Calculated properties

Formula  Symmetry  Case  Functional  Remark  Result  experimental value
Hf2Ti2CN3  R3m  (0001) in-plane biaxial strain of +1%  PET-OMat-S (machine-learned potential)  -  energy difference ΔE with respect to the unstrained lattice 3.306 meV/atom; mean in-plane stress σ∥ (positive = tensile) 4.832 GPa  -
CoCl2  -  freestanding sheet, uniaxial Δa/a0 = -1.5%, with a the shortest lattice vector  PW91  -  valence band maximum below the vacuum level 6.26 eV  -
CrAlO2Cl2  Pmm2  -1.5% strain applied along the [010] axis  PBE  -  largest single-site spin moment (m_max) 2.347 Bohr magnetons  -
MnFeGa4O8  F-43m  -  PET-OMat-S (machine-learned potential)  not the ground state  lowest q = 0 optical phonon frequency ν_opt (minus sign if imaginary) 126.2 cm⁻¹  -
rocksalt SrSe  -  -  GW (G0W0 from PBE)  -  theoretical VBM–CBM gap 3.54 eV  band gap = 3.81 eV (NaCl structure, 2 K, indirect, X-Gamma)
Sr2HfZrO6  Amm2  -  WC  -  volume 14.0 A^3/atom  -
Zn2SnGeN4  Pc  at 7.5 GPa  r2SCAN+D3(BJ)  -  theoretical VBM–CBM gap 1.49 eV  -
Cu4TiS4  I-42m  (001) in-plane biaxial strain of -3%  PET-OMAD-S+D3(BJ) (machine-learned potential)  -  volume 15.7 A^3/atom  -
SnPbHf2O6  Amm2  +1% biaxial strain in the (010) plane  r2SCAN  -  longest center-to-vertex distance in the Sn coordination polyhedron 2.158 Å; perpendicular strain ε⊥ along the (010) normal -0.759 %  -
LaGdO2S  P3m1  -  PBE  -  largest single-site spin moment (m_max) 6.773 Bohr magnetons  -
TeMoO6  -  freestanding sheet  PBEsol+SOC  doubtful: the gap is so narrow that the bands may be crossed or inverted  theoretical VBM–CBM gap 0.02 eV  -
VCuI2F  C2/m  -  MACE-MPA-0 (machine-learned potential)  -  volume 26.2 A^3/atom  -
YAlGa2N4  I-4  -0.8% strain applied along the [001] axis  optB88-vdW  -  CBM effective mass 0.25 m₀  -
KCoP2O7  P-1  -  PBE+U  -  formation energy per atom -2.34 eV/atom  -
Ga2AlAs3  P63mc  -  HSE06@PBE  -  theoretical minimum vertical band gap 1.544 eV  -
HgTe  F-43m  +0.8% uniaxial strain along [001]  PBEsol  -  volume 34.7 A^3/atom  unstrained HgTe (F-43m): volume = 33.50 Å³/atom (diffraction)
LaNiZn2  Cmmm  -  MACE-MPA-0 (machine-learned potential)  -  volume 20.0 A^3/atom  -
Hf3N4  I-43d  -  r2SCAN  -  volume 15.3 A^3/atom  -
beta-Li3PO4  Pmn21  +2.4% uniaxial strain along [001]  HSE06@PBE  -  theoretical minimum vertical band gap 7.668 eV  unstrained Li3PO4 (γ, Pnma): band gap = 8.0 eV (single crystal)
Al4TeSe2S  -  freestanding sheet  PBEsol  -  lowest q = 0 optical phonon frequency ν_opt (minus sign if imaginary) 56.03 cm⁻¹  -
Sc4In2GaAlN8  Cm  +1.5% strain applied along the [010] axis  LDA  -  orientationally averaged effective hole mass (harmonic average) 0.573 m₀  -
Hf2VC3  P21/m  -  PBE  -  formation energy per atom -0.75 eV/atom  -
Al5P3Sb2  R3m  -  PBE+D3(BJ)  doubtful: it includes the strain energy of another functional's geometry  formation energy per atom -0.29 eV/atom  -
Ga4Al2P3As3  P3m1  -  PBE  without LO-TO splitting  highest Γ-point phonon frequency 427 cm⁻¹  -
Sn2GeSiO8  Cmm2  -4.5% strain applied along the [001] axis  rigid-ion Morse (force field)  -  energy difference ΔE with respect to the unstrained lattice 31.92 meV/atom; σ (uniaxial, tension positive) -22.63 GPa  -
GeSi2N4  Pm  +2.4% biaxial strain in (100), no Poisson relaxation  PBE  doubtful  energy difference ΔE with respect to the unstrained lattice 19.49 meV/atom  -
W3Cr5  Cmm2  -  LDA  doubtful: it includes the strain energy of another functional's geometry  formation energy per atom 0.14 eV/atom  -
HfZrGe2O8  P2  +1% biaxial strain in (100), no Poisson relaxation  r2SCAN  -  average nearest-neighbour interatomic distance 1.922 Å; d_min(Hf–first shell) 2.046 Å; longest center-to-vertex distance in the Hf coordination polyhedron 2.083 Å  -
HfWO5  Pmma  under 2.5 GPa pressure  PBEsol  without LO-TO splitting  highest Γ-point phonon frequency 982 cm⁻¹  -
GaSc3O6  R3  +1% biaxial strain in the (0001) plane  PBEsol  -  theoretical minimum vertical band gap 4.321 eV  -
InGaN2  P3m1  under 2 GPa pressure  PBE  -  lowest q = 0 optical phonon frequency ν_opt (minus sign if imaginary) 104.5 cm⁻¹  -
LiBiO3  R-3c  -  MACE-MPA-0 (machine-learned potential)  -  volume 12.5 A^3/atom  -